{"compound": "cubic SnV2O7", "space_group": "Pa-3", "method": "HSE06", "calculated lowest direct bandgap [eV]": 4.28, "calculated band gap in the presence of spin-orbit coupling [eV]": 4.27, "calculated min. direct gap (incl. SOC) [eV]": 4.27}
{"compound": "tetragonal SrBiSe2F", "space_group": "P4/nmm", "method": "HSE06", "calculated lowest direct bandgap [eV]": 1.00, "calculated band gap in the presence of spin-orbit coupling [eV]": 0.47, "calculated min. direct gap (incl. SOC) [eV]": 0.47}
{"compound": "cubic yttrium oxide fluoride", "space_group": "F-43m", "method": "HSE06", "calculated lowest direct bandgap [eV]": 7.57, "calculated band gap in the presence of spin-orbit coupling [eV]": 7.51, "observed": "YOF (R-3m): band gap = 7.2 eV (powder)"}
{"compound": "hexagonal K6MnS4", "space_group": "P6_3mc", "method": "HSE06", "calculated lowest direct bandgap [eV]": 2.80}